Formula  Symmetry  System  measured  Method  Remark  Result
hcp Ag  -  +1.5% (112̄0) biaxial strain, out-of-plane dimension fixed  -  r²SCAN  -  DOS near EF (about ±0.2 eV) 0.278 states/eV per atom; ⟨vF⟩ 13.89 10⁵ m/s
In  R3̄m  -  -  GGA-PBEsol  doubtful  DOS near EF (about ±0.4 eV) 0.444 states/eV per atom
InGa₃Se₄  P3m1  -  -  HSE06@PBE  -  theoretical direct gap Eg,dir 1.226 eV
zinc-blende SiGe  -  -  Si0.5Ge0.5 (diamond-type random alloy, Fd-3m): highest zone-centre phonon 490 cm⁻¹ (film, 300 K, Raman scattering)  GFN1-xTB (tight binding)  without LO-TO splitting  highest optical phonon frequency at Γ 332 cm⁻¹
KFeF3  P4/mmm  -  KFeF3 (Pm-3m): volume 13.98 Å³/atom (diffraction)  MACE-MPA-0 (machine-learned potential)  -  cell volume per atom 15 Å3/atom
CuBiO₂  P3m1  external pressure of 8 GPa  -  GGA-PBE  -  unit-cell parameter a 3.889 Å; lattice constant c 4.671 Å; mass per unit volume 8.264 g/cm3; average distance from each atom to its closest neighbor 2.178 Å; minimum first-shell distance around Cu 2.195 Å; longest Cu bond length in the first coordination shell 2.268 Å
Ba₂MnGe₃  Fddd  -  -  GGA-PBE  -  largest atomic spin magnetic moment 3.610 Bohr magnetons
GaAlAs₂  P3m1  -  -  r²SCAN  -  formation enthalpy -0.5 eV per atom
In₅AlP₄As₂  P3m1  ε_biax = -1% in the (0001) plane  -  MACE-MPA-0 (machine-learned potential)  -  energy difference ΔE with respect to the unstrained lattice 2.269 meV atom⁻¹; avg. in-plane stress (+ = tension) -1.391 GPa
CoBr₂  -  ultrathin sheet, uniaxial Δa/a0 = +0.8%, with a the shortest lattice vector  -  optB88-vdW  -  theoretical bandgap 0.0 eV
SnSiO₄  Pmma  -  -  GLLB-SC  doubtful  hole conductivity effective mass (directional harmonic mean) 1.692 m0
Nd₂SbO₂  I4/mmm  -  -  GGA-PBE  doubtful: the run may have ended in a false, metastable or unconverged electronic or spin state  magnetic moment per atom 1.2 μB per atom
Al₄InN₅  Immm  -  Al0.8In0.2N (alloy, P63mc): band gap 4.24 eV (film, along c, 300 K, spectroscopic ellipsometry)  LDA  -  theoretical direct gap Eg,dir 3.001 eV
Hf₃VO₈  C2/m  -  -  SevenNet-l3i5 (machine-learned potential)  -  K0 212 GPa
Ag₂AlSn  P6̄m2  -  -  GGA-PBE  doubtful  DOS near EF (about ±0.2 eV) 0.298 states/eV per atom
quartz-type AlAsO₄  -  -  -  PBE+D3(BJ)  doubtful  hole conductivity effective mass (directional harmonic mean) 6.237 m0
In₃GaTe₄  I422  -  -  r²SCAN  -  theoretical bandgap 0.3 eV
Ba2HfS4  I4/mmm  +1.5% biaxial strain in the (100) plane  -  PET-MAD-S 1.6 (machine-learned potential)  -  cell volume per atom 28 Å3/atom
BiSbTe₄  C2/m  -  -  r²SCAN  doubtful: it includes the strain energy of another functional's geometry  formation enthalpy 0.0 eV per atom
rutile FeF₂  P4₂/mnm  -  volume 12.17 Å³/atom (diffraction)  GGA-PBE  -  cell volume per atom 12 Å3/atom
PtCd2  Fm-3m  -  -  rSCAN  -  cell volume per atom 22 Å3/atom
MnTaNbO6  P42nm  -  -  GGA-PBEsol  -  largest atomic spin magnetic moment 4.284 Bohr magnetons
InAl₃N₄  Cm  -  -  PET-OMat-S+D3(BJ) (machine-learned potential)  -  cell volume per atom 12 Å3/atom
In3GaSe3S  P3m1  +1% biaxial strain in the (0001) plane  -  rVV10  -  energy difference ΔE with respect to the unstrained lattice 1.321 meV atom⁻¹; avg. in-plane stress (+ = tension) 0.724 GPa
HfVO4  Pc  spins alternating (001) planes  -  GGA-PBEsol  -  theoretical bandgap 0.0 eV
SnSiC₂  P4̄m2  -  -  vdW-DF-cx  -  cell volume per atom 13 Å3/atom
Ga₃PAsSb  P3m1  -  -  GGA-PBE  -  cell volume per atom 25 Å3/atom
Al₇P₃As₂Sb₂  R3m  -  -  WC  -  cell volume per atom 24 Å3/atom
ScGaO₃  P6₃/mmc  -1% [0001] uniaxial strain  -  GGA-PBEsol  -  cell volume per atom 11 Å3/atom
zinc-blende VN  F4̄3m  -  VN (Fm-3m): volume 8.82 Å³/atom (293 K, diffraction)  MS2  -  cell volume per atom 11 Å3/atom
Fe₇Ru  P6̄m2  external pressure of 4 GPa  -  rev-vdW-DF2  doubtful  cell volume per atom 10 Å3/atom
AlCu  P1̄  +1% [001] uniaxial strain  unstrained AlCu (body-centered orthorhombic): band gap 0 eV (metallic, no gap)  r²SCAN  -  theoretical bandgap 0.0 eV